Calculated properties

Crystal; Symmetry; System; Functional; Remark; Result; measured
ScAsO3; R3m; -; Boltzmann equation in the hybrid HSE06; -; "share of the lattice thermal conductivity that is tunnelling between modes at 300 K by the Boltzmann equation in HSE06 1.03 %; ratio of the best direction's lattice thermal conductivity to the worst's at 300 K by the Boltzmann equation in HSE06 1.44; lattice thermal conductivity in its worst direction at 300 K by the Boltzmann equation in HSE06 9.69 W/(m K); mean width of the phonons, as a share of their frequency, at 300 K by the Boltzmann equation in HSE06 1.91 %; mean lattice thermal conductivity in HSE06 at 300 K 12.51 W/(m K)"; -
MgPdZn2; #225; -; r2SCAN+rVV10; -; formation energy -0.4 eV per atom; -
In3PTe3; R3m; -; G0W0 with spin-orbit coupling; -; theoretical band gap 1.6 eV; -
Nd2O2S; P-3m1; -; Boltzmann equation in r2SCAN+rVV10; -; "share of the lattice thermal conductivity that is tunnelling between modes at 300 K by the Boltzmann equation in r2SCAN 0.48 %; ratio of the best direction's lattice thermal conductivity to the worst's at 300 K by the Boltzmann equation in r2SCAN 1.42; lattice thermal conductivity in its worst direction at 300 K by the Boltzmann equation in r2SCAN 12.39 W/(m K); mean width of the phonons, as a share of their frequency, at 300 K by the Boltzmann equation in r2SCAN 1.05 %; mean lattice thermal conductivity in r2SCAN with dispersion forces at 300 K 15.88 W/(m K)"; -
Al2VO5; #63; -; r2SCAN+U; -; theoretical least direct gap 0.75 eV; -
(121) α-magnesium orthogermanate surface; -; -; r2SCAN+rVV10; perhaps lowered by a distortion; surface energy 1.5 J/m²; -
KLiSn; #139; -; r2SCAN meta-GGA; -; volume 33 Å³ per atom; -
Bi12ZnO20; #197; -; r2SCAN meta-GGA; -; theoretical band gap 0.0 eV; band gap = 2.69 eV
Sc5O7; #12; -; r2SCAN meta-GGA; -; "logarithmic mean energy of the phonons that couple 40.8 meV; product of λ and the phonons' mean square energy in r2SCAN 605 meV²"; -
MnHfI6; #163; temperature: 300; r2SCAN+rVV10; without scattering by spins; "lattice thermal conductivity in its best direction at 300 K by the Boltzmann equation in r2SCAN 0.93 W/(m K); mean lattice thermal conductivity with one isotope of each element at 300 K by the Boltzmann equation in r2SCAN 0.75 W/(m K); lattice thermal conductivity along a at 300 K by the Boltzmann equation in r2SCAN 0.93 W/(m K); lattice thermal conductivity along b at 300 K by the Boltzmann equation in r2SCAN 0.93 W/(m K); lattice thermal conductivity along c at 300 K by the Boltzmann equation in r2SCAN 0.41 W/(m K)"; -
cobalt sulfarsenide; #29; -; Meep, on r2SCAN with the gap of HSE06; -; "wire-grid extinction ratio at 248 nm 35.9 dB; wire-grid transmittance at 248 nm 46 %"; -
ordered CaTe0.25Se0.75; #160; temperature: 300; Boltzmann equation in the hybrid HSE06; -; "mean lattice thermal conductivity at 300 K by the Boltzmann equation in HSE06 3.31 W/(m K); lattice thermal conductivity in its worst direction at 300 K by the Boltzmann equation in HSE06 1.93 W/(m K); ratio of the best direction's lattice thermal conductivity to the worst's at 300 K by the Boltzmann equation in HSE06 2.07; mean width of the phonons, as a share of their frequency, at 300 K by the Boltzmann equation in HSE06 1.66 %; share of the lattice thermal conductivity that is tunnelling between modes at 300 K by the Boltzmann equation in HSE06 2.54 %"; -
La2Zn2O5; #62; -; G0W0 with the Bethe-Salpeter equation (from r2SCAN); -; "theoretical optical gap by G0W0 and the Bethe-Salpeter equation 3.61 eV; energy of the lowest direct exciton by G0W0 and the Bethe-Salpeter equation 3.61 eV; theoretical binding energy of the exciton that the optical gap counts 0.22 eV"; -
spinel CuInSnS4; #74; -; HSE06 hybrid DFT; -; theoretical least direct gap 1.51 eV; CuInSnS4 (I-4): band gap = 1.4 eV (nanostructure, UV-vis absorption)
(110) luzonite-type In0.25Ga0.75P surface; -; -; r2SCAN meta-GGA; -; surface energy 0.8 J/m²; -
HfTaAs; #62; -; r2SCAN meta-GGA; -; formation energy -0.8 eV per atom; -
RhHgTl3; #221; -; r2SCAN+rVV10; -; formation energy 0.0 eV per atom; -
Sn5O6; P21/c; -; HSE06 hybrid DFT; -; theoretical least direct gap 2.25 eV; -
Mg2FeO4; Cmmm; -; r2SCAN+U; -; "largest atomic moment 1.95 μB; magnetisation 0.00 T; lead of parallel spins over the best other order -15 meV per magnetic atom"; -
LaMgCu; #189; -; isotropic Eliashberg theory in PBEsol; -; superconducting temperature by isotropic Eliashberg theory 3.1 K; -
KSrYWO6; F-43m; -; TASK; -; theoretical excess of the least direct gap over the band gap in TASK 0.03 eV; -
KGaSb4; Pnma; -; strained cells' levels (r2SCAN, without spin-orbit coupling); -; electrons' deformation potential 3.9 eV; -
(110) HoCoSi2 surface; #63; spin-paired calculation; r2SCAN meta-GGA; -; work function 3.4 eV; -
ZrMn6Ga2Sn4; P6/mmm; (20-21) surface; r2SCAN meta-GGA; -; surface energy 1.1 J/m²; -